Compound; Space group; System; Theory; Remark; Result; experimental value
Sc2InS; -; (11-20)-oriented slab, ~9 Å thick, indexed on the ordered crystal's axes, outermost S replaced by O; r2SCAN; -; density of states N(E) averaged over approximately EF ± 0.2 eV 0.635 states/eV per atom; -
Cs2MnF5; P4/mmm; Mg substituting for Mn, 1 in 4; PBEsol; not the ground state; ΔE_sub -2.95 eV; -
AsNbO4; P-1; -; HISS+SOC; -; calculated energy gap 4.56 eV; -
Ti5Ru6As; Immm; -; MACE-MPA-0 (machine-learned potential); -; "Hill shear modulus 100.6 GPa; VRH-averaged elastic modulus E 265.0 GPa; Poisson's ratio from the Hill-averaged bulk and shear moduli 0.317; speed of sound (longitudinal, polycrystalline) 6.492 km s⁻¹; isotropic aggregate VS 3.361 km s⁻¹; Debye characteristic temperature from elastic data 461.4 K"; -
Ca3MgIn12; P4/mmm; neutral In vacancy defect (site 5 of 5), 32-atom simulation cell; r2SCAN; -; density of states N(E) averaged over approximately EF ± 0.4 eV 0.484 states/eV per atom; -
BiGaSe3(010) surface; P2_1/m; 7.8 Å thick film; LDA; doubtful: the cells may differ in a second way, such as a distortion that only some of them made, so their differences needn't come from the stated change; CBM depth below vacuum 4.20 eV; -
HfZr2TaS8; C2/m; Se replacing S (site 3 of 4), 1-in-16 replacement; rev-vdW-DF2; -; density of states N(E) averaged over approximately EF ± 0.4 eV 0.295 states/eV per atom; -
HfNbTaTiC4; P-1; -; r2SCAN; -; average distance between Ta and its 6 nearest neighbours 2.220 angstrom; -
c-BP; -; Fe replacing B, 1-in-27 replacement; DD-RSH-CAM; doubtful; "calculated max. energy gap near EF 0.251 eV; calculated ε(lowest unoccupied) − ε(highest occupied) 0.000 eV"; undoped BP (F-43m): band gap = 2.0 eV (300 K)
CoPt3(110) surface; Pmmm; 8.8 Å thick film; r2SCAN; -; "nearest-neighbor distance averaged over all atoms 2.655 angstrom; film thickness (nucleus to nucleus) 6.759 angstrom; shortest nearest-neighbor distance 2.590 angstrom"; -
D011 NiAl3(001) surface; -; 9.6 Å thick film; MEAM (force field); -; surface energy per unit area 0.87 J m⁻²; -
Rb2YScS4; -; (11-20)-oriented slab, around 8 angstroms thick, outermost rubidium swapped out for sodium; MS0; -; CBM depth below vacuum 1.68 eV; -
Nb2WCrC2; P4mm; neutral antisite Nb on the W sublattice, 24-atom simulation cell; optB88-vdW; -; density of states N(E) averaged over approximately EF ± 0.4 eV 0.502 states/eV per atom; -
Zn2SeTe; Pmm2; P replacing Se (site 2 of 2), 1-in-6 replacement; PBEsol; -; ΔE_sub 1.56 eV; -
LaIrSn3(100) surface; I4mm; 4.8 Å thick film; r2SCAN; -; surface energy per unit area 0.81 J m⁻²; -
Pd2InAl(110) surface; P4/mmm; 4.3 Å thick film; r2SCAN; doubtful; density of states N(E) averaged over approximately EF ± 0.2 eV 0.523 states/eV per atom; -
MgZnSSe(11-20) surface; R3m; 8.0 Å thick film; HSE06@PBE; -; calculated energy gap 3.54 eV; -
CdZn4Te5(100) surface; I-4; 9.7 Å thick film; HISS+SOC; -; CBM depth below vacuum 3.56 eV; -
VOF2; P2_1/c; Cl replacing O, 1-in-8 replacement; PBEsol+U; -; "net μ_spin per cell 9 μ_B; maximum atom-resolved spin moment 1.675 μ_B"; -
orthorhombic SrCuO2; -; N replacing O (3-fold site), 1-in-16 replacement; r2SCAN; -; ΔE_sub 3.45 eV; -
CaMnF6(010) surface; C2/m; 8.6 Å thick film; r²SCAN+rVV10; -; CBM depth below vacuum 6.23 eV; -
Ca2MgAsSb; Cmc2_1; -; HSE06; -; calculated energy gap 1.66 eV; -
LiVF6(100) surface; C2/m; 11.3 Å thick film; EV93; -; CBM depth below vacuum 6.39 eV; -
ZrTiWSi2; Cmmm; -; LDA (VWN); -; calculated energy gap 0.00 eV; -